1. InScZnO₄ (No. 160): MACE-MPA-0 (machine-learned potential) heat of formation -2.3 eV per atom
2. NdRh2Si2 (I4/mmm): PBEsol density of states N(E) averaged over approximately EF ± 0.2 eV 0.467 states/eV per atom
3. BaSi (No. 63): PBE (remark: doubtful: it includes the strain energy of another functional's geometry) heat of formation -0.4 eV per atom [experimental value: formation enthalpy -100 kJ/mol, or -0.519 eV per atom (give or take 0.03, by Knudsen effusion)]
4. Ti₂N₂O (No. 36): HSE06 calculated energy gap 3.3 eV
5. (100) ordered AlP₀.₄As₀.₆ surface (No. 119), 4.0 Å film: PET-MAD-S 1.6 (machine-learned potential) E_surf 0.7 J/m²
6. MoS₂, sulfur-site iodine (IS) in a sheet, 4.17% I: WC (remark: doubtful) work function Φ 4.5 eV
7. Y2ScInAl8N12 (Cm): TPSS (remark: doubtful: it includes the strain energy of another functional's geometry) YScAl₄N₆–YInAl₄N₆ mixing energy (Cm endmembers as reference) -1.681 meV atom⁻¹
8. ZrTiN2 (P4/mmm), neutral Zr vacancy, 32-atom cell, from the pure elements: PET-MAD-S 1.6 (machine-learned potential) formation enthalpy 3.5 eV
9. FePd₃ (No. 47): PBE density of states N(E) averaged over approximately EF ± 0.2 eV 0.769 states/eV per atom, mean carrier speed at the Fermi energy 3.723 10⁵ m/s, degree of spin polarisation around EF -49.95 %, G_Hill 58.66 GPa, Hill Young's modulus EH 157.7 GPa, highest spin moment of any atom 3.238 Bohr magnetons [experimental value: FePd3 (Cu3Au type, Pm-3m): ordered moment 2.73 μB (for Fe, 300 K, neutron diffraction and magnetization)]
10. (10-10) ordered Sc₀.₅Ga₀.₅N surface (No. 166), 4.5 Å film: PBEsol electron affinity 3.1 eV
11. (11-20) Pb₅S₂Se₂Te surface (No. 166), 8.6 Å film: LAK electron affinity 3.3 eV
12. MnFePdNi₂Pt₃ (No. 38): PBEsol density of states N(E) averaged over approximately EF ± 0.4 eV 0.845 states/eV per atom, degree of spin polarisation around EF -16.66 %, highest spin moment of any atom 3.625 Bohr magnetons
13. CdI2-type SnSe₂, neutral tin on the selenium site (SnSe), 27-atom cell, Se-rich: PBE+D3(BJ) formation enthalpy 2.5 eV
14. WZ AlAs, aluminum-site zinc (ZnAl), 12.5% Zn: LDA a-axis length 3.973 angstrom, lattice parameter c 6.556 angstrom, average nearest-neighbor distance at the 4-coordinate dopant site 2.413 angstrom, lattice volume change on a per-atom basis -0.652 %
15. (11-20) TiNbCN surface (No. 160), 9.2 Å film: r2SCAN work function Φ 3.5 eV
16. ordered Hf₀.₅Ti₀.₅O₂ (No. 26), titanium-site scandium (ScTi), 1 in 4: PBE0 calculated largest energy gap near the Fermi level 3.852 eV, calculated energy gap between occupied and unoccupied states 1.285 eV, total magnetic moment per cell 1 Bohr magnetons, highest spin moment of any atom 0.457 Bohr magnetons [experimental value: Hf0.5Ti0.5O2 (orthorhombic, Pbcn): optical gap 3.42 eV (nanostructure, nanocrystalline sputtered film, allowed indirect transition, optical transmission)]
17. (111) antifluorite Ir₂P surface, 16.1 Å film: PBE E_surf 1.8 J/m²
18. Mn₂NiZn (No. 123): PBE (remark: without LO-TO splitting) ω_max(Γ) 235 cm-1
19. Hf₆ZrN₇ (No. 12): PBE density of states N(E) averaged over approximately EF ± 0.4 eV 0.315 states/eV per atom
20. YTe (No. 194): PBE+D2 density of states N(E) averaged over approximately EF ± 0.2 eV 0.741 states/eV per atom
21. akimotoite (MgSiO₃) (No. 148), (10-11) surface, 3.9 Å film: LDA electron affinity 2.7 eV
22. Bi₄Si₃O₁₂ (No. 220): PBE calculated largest energy gap near the Fermi level 3.976 eV, calculated energy gap between occupied and unoccupied states 3.976 eV [experimental value: optical gap 4.35 eV (single crystal, transmission cut-off wavelength)]
23. ScSb₃Se₂Te₄ (No. 6), freestanding sheet, 2 layers: PBE+D3(BJ) average nearest-neighbor distance 2.832 angstrom, z_max − z_min of the atomic positions 16.93 angstrom, average spacing between adjacent layers 9.895 angstrom
24. beta-brass (CuZn) (Pm-3m), (110) surface, 14.7 Å film: PBE work function Φ 4.6 eV